Computed values

Nb1 O10 Ta3 (Pmm2, No. 25), uniaxial [001] strain of +4.5%; DFT (PBE); mean atomic volume 13 Å³ per atom
As1 In2 N1 (P-4m2, No. 115), biaxially strained by -2% in the (001) plane; r2SCAN meta-GGA; mean atomic volume 21 Å³ per atom
Pb1 Pt1 S4 (P-3m1, No. 164); r²SCAN+rVV10 (remark: doubtful: it relaxed to a cell whose proportions differ from the given one's by over 8%); mean atomic volume 21 Å³ per atom
Ge1 O4 Si1 (Cmmm, No. 65), uniaxial [001] strain of +2.4%; HSE06@PBE; calculated band gap 4.8 eV
Au1 Cu3 O1 S1 (R3m, No. 160); MACE-MPA-0 (machine-learned potential) (remark: doubtful: it relaxed to a cell whose proportions differ from the given one's by over 8%; without LO-TO splitting); maximum zone-center phonon frequency (no LO-TO splitting) 462 cm-1
CaCl2-type calcium dibromide (Pnnm, No. 58), biaxially strained by +2.4% in the (100) plane; PBE+D3(BJ); effective mass of electrons 0.80 m₀
cubic elpasolite K2NaCrF6; LAK; largest atomic spin magnetic moment 2.838 Bohr magnetons
Ba1 Fe2 Hf1 Si2 (P4mm, No. 99), biaxially strained by +0.8% in the (100) plane; DFT-LDA; mean atomic volume 19 Å³ per atom
Co7 Cu1 Ta4 (C2/m, No. 12), +1% (100) biaxial strain, out-of-plane dimension fixed; DFT (PBE); DOS within ~0.4 eV of EF 1.372 states/eV per atom
Mo1 O12 W3 (I4mm, No. 107), uniaxial [001] strain of +0.8%; DFT (PBEsol); mean atomic volume 14 Å³ per atom
Ge1 S3 Se1 Sn1 (P3m1, No. 156), biaxially strained by -4.5% in the (0001) plane; DFT-LDA; mean atomic volume 20 Å³ per atom
Cd4 S1 Se2 Te1 (P3m1, No. 156), biaxially strained by +1.5% in the (0001) plane; DFT (PBE) (remark: doubtful: the gap is so narrow that the bands may be crossed or inverted); calculated minimum vertical band gap 0.086 eV
Pt1 Si1 Zr1 (Pnma, No. 62), biaxially strained by -1.5% in the (001) plane; MACE-MPA-0 (machine-learned potential) (remark: without LO-TO splitting); maximum zone-center phonon frequency (no LO-TO splitting) 347 cm-1
As1 Mg3 P1 (Pmm2, No. 25), biaxially strained by +1.5% in the (010) plane; HSEsol; calculated minimum vertical band gap 1.938 eV
C1 F1 K1 O3 Sr1 (P-6m2, No. 187), uniaxial [0001] strain of +4.5%; HSE06@PBE; calculated minimum vertical band gap 5.844 eV [experiment: unstrained C1 F1 K1 O3 Sr1 (P-6m2): optical gap 6.36 eV (single crystal, UV transmission cut-off wavelength)]
GeSi2O6 (C2), +0.75% uniaxial strain along [001]; r2SCAN meta-GGA (remark: doubtful); directional harmonic mean hole mass ⟨1/mh*⟩⁻¹ 3.640 m₀
Hf1 Si1 Ti1 (P63/mmc, No. 194), biaxially strained by +2.4% in the (0001) plane; DFT (PBE); E(ε) − E(0) 16.76 meV atom⁻¹; average in-plane stress (tensile positive) 6.436 GPa
BaSb2O6 (P-31m), -3.6% biaxial strain in the (11-20) plane; DFT-LDA; ε∞ (isotropic average) 3.624; static refractive index n(0) averaged over directions 1.904
Ge1 Mo1 Si1 (Pnma, No. 62); DFT (PBEsol); cell length a 6.199 Å; cell length b 3.365 Å; c-axis lattice parameter 8.488 Å; ρ_calc 7.378 g/cc; mean NN distance 2.535 Å; shortest bond length from Ge to its first coordination sphere 2.512 Å
Co2 Ni1 Pd1 Pt2 (C2/m, No. 12); BLYP; DOS within ~0.2 eV of EF 1.099 states/eV per atom; spin polarization ratio near the Fermi energy -62.73 %; largest atomic spin magnetic moment 1.900 Bohr magnetons
Ga1 Mg2 Tl1 (F-43m, No. 216); DFT (PBE) (remark: doubtful); mean Fermi velocity ⟨vF⟩ 9.789 10⁵ m/s
Ag1 Cu3 Ni2 Sn2 (Pm, No. 6); DFT (PBE) (remark: doubtful: it includes the strain energy of another functional's geometry); ΔHf 0.0 eV per atom
ScAlO3 (C2/m), -2.25% biaxial strain in the (001) plane, other dimensions held; rigid-ion Morse (force field); E(ε) − E(0) 17.06 meV atom⁻¹; average in-plane stress (tensile positive) -12.37 GPa
Ge1 Li4 Mg1 O4 (C2/m, No. 12), at p = 5 GPa; PET-OMat-S (machine-learned potential); mean atomic volume 9 Å³ per atom
O4 Si1 Sn1 (I-4, No. 82); PW91 (remark: doubtful); directional harmonic mean hole mass ⟨1/mh*⟩⁻¹ 4.937 m₀
Ge1 Se1 Sn1 Te1, freestanding sheet, uniaxially strained by -0.8% along a shortest lattice vector; rev-vdW-DF2; cell length a 4.180 Å; cell length b 4.608 Å; mean NN distance 2.728 Å; z_max − z_min of the atomic positions 8.716 Å; shortest bond length from Sn to its first coordination sphere 2.740 Å; first-shell Sn bond distance (max.) 3.265 Å
Pt1 Si4 Ti3 (Amm2, No. 38); DFT (PBEsol); mean atomic volume 14 Å³ per atom
Bi2 Mn1 Sr1 (I-4m2, No. 119), uniaxial [110] strain of +2.25%; PW91; total magnetic moment per atom 0.0 Bohr magnetons per atom
Ga2AlPAs2 (Cm); PET-OMAD-S (machine-learned potential); Voigt–Reuss–Hill shear modulus 38.14 GPa; Hill Young's modulus EH 96.79 GPa
Al5 Au1 Cu4 (C2/m, No. 12); DFT-LDA (remark: doubtful: it includes the strain energy of another functional's geometry); ΔHf -0.3 eV per atom
Ba2 Ir1 O4 (I4/mmm, No. 139), ε = +3% along [100], all other strain components zero; DFT-LDA; DOS within ~0.2 eV of EF 0.515 states/eV per atom; E(ε) − E(0) 9.447 meV atom⁻¹; stress along the uniaxial loading direction (positive for tension) 6.447 GPa
As2 Cl2 Pb1 V1 (P2/m, No. 10), at p = 0.5 GPa; rVV10; cell length a 5.533 Å; cell length b 3.355 Å; c-axis lattice parameter 7.891 Å; ρ_calc 5.731 g/cc; mean NN distance 2.495 Å; mean bond length between the Pb site and its 8 nearest neighbours 3.196 Å